* CrMg₂N₄Ta (#10), uniaxial strain ε = -1.5% along [100]: HSE06 hybrid DFT lattice constant a 5.120 Å, b 3.054 Å, c-axis lattice parameter 5.314 Å, calculated density 7.112 g/cm^3, avg. NN distance rNN 2.095 Å, distance from magnesium to the closest atom in its first coordination shell 2.160 Å
* Fe₅Pt₂Rh (#156): r2SCAN meta-GGA mean density of states in a window of roughly ±0.2 eV centred on EF 0.956 states/eV per atom, spin polarization P close to the Fermi level -62.64 %, largest local magnetic moment (spin contribution) 3.088 μ_B
* SnH3Br (Cmc21): HSE06+D3 calculated minimum direct band gap 5.217 eV, harmonic average of the effective mass of holes over crystal directions 1.303 m_e
* Bi₂CaO₈Sn (#65): r2SCAN meta-GGA lattice constant a 6.805 Å, b 7.135 Å, c-axis lattice parameter 6.751 Å, calculated density 7.139 g/cm^3, avg. NN distance rNN 2.099 Å
* A15 Nb3Sn (Pm-3n), +0.8% uniaxial strain along [001]: DFT (PBEsol) calculated electronic band gap 0.00 eV [experiment: unstrained Nb3Sn (A15, Pm-3n): band gap = 0 eV (a metal, no gap)]
* NaFe2Sb2 (I4/mmm), +1.6% uniaxial strain along [100]: DFT (PBEsol) average volume per atom 20.5 Å³/atom
* rhombohedral KNbO3 (R3m), -3% biaxial strain in the (11-20) plane: r2SCAN+D3(BJ) CBM effective mass 0.47 m_e
* C12H11Cl3CoN6 (P-1), at 2 GPa: rVV10 magnetic moment per atom 0.09 Bohr magnetons per atom
* Sc2In3Ga2N7 (I4mm), at 2 GPa: HSE06 hybrid DFT calculated electronic band gap 1.15 eV
* HfTaVN3 (P3m1): DFT (PBEsol) E_f -1.39 eV per atom
* Ag₂BiF₈ (#12): DFT-LDA average volume per atom 13.9 Å³/atom
* Al₅Rh₂Ta (#139), under an applied pressure of 6 GPa: HSE06 hybrid DFT elastic constant C33 293.7 GPa, elastic constant C44 121.3 GPa, polycrystalline Poisson's ratio ν (Hill average) 0.246, aggregate compressional wave velocity VP 6.677 km/s, isotropic aggregate VS 3.876 km/s, ΘD (elastic) 529.5 K
* IrRu₂Ti₃ (#139), biaxially strained by +2.4% in the (001) plane: PBEsol+DMFT largest screened d-shell local moment in the paramagnetic phase 0.139 μ_B, max. instantaneous d moment 1.566 μ_B, effective mass enhancement 1.149
* Co₄Ni (#71), biaxially strained by -0.8% in the (100) plane: DFT (PBEsol) magnetic moment per atom 1.40 Bohr magnetons per atom
* Al₅Co₂NiPt₂ (#38): HSE06 hybrid DFT mean density of states in a window of roughly ±0.2 eV centred on EF 0.245 states/eV per atom, spin polarization P close to the Fermi level -0.55 %, largest local magnetic moment (spin contribution) 1.357 μ_B
* Li₆LuSe₈ (#225): DFT (PBEsol) E_f -0.60 eV per atom
* Ba₂O₈Ru₃ (#12): DFT (PBEsol) average volume per atom 14.5 Å³/atom
* Ge₆Pd₆Ti (#191): r2SCAN meta-GGA mean density of states in a window of roughly ±0.4 eV centred on EF 0.483 states/eV per atom, spin polarization P close to the Fermi level 17.65 %, largest local magnetic moment (spin contribution) 1.024 μ_B
* wurtz-stannite AgCd₂GaS₄, -3.6% strain along [001], no Poisson relaxation: HSE12s calculated minimum direct band gap 2.524 eV [experiment: unstrained AgCd2GaS4 (Pmn21): band gap = 2.28 eV (single crystal, 297 K, optical absorption edge)]
* SSc₂Se₂ (#71): RPA@r2SCAN E_f -2.00 eV per atom
* C₅PbSi₄ (#8): r2SCAN meta-GGA average distance from the Pb site to its 4 nearest neighbors 2.217 Å
* AlCoNb (#194): DFT-LDA mean density of states in a window of roughly ±0.2 eV centred on EF 0.503 states/eV per atom
* HfLaO₆P (#149), at the lattice parameters of LaHfSbO₆: DFT-LDA CBM effective mass 0.58 m_e
* B₆LuMn₂ (#71): r2SCAN meta-GGA R(589 nm) 52.76 %, index of refraction at 589 nm 2.937, extinction coefficient k at 589 nm 3.061, index of refraction at 193 nm 2.036, extinction coefficient k at 193 nm 1.953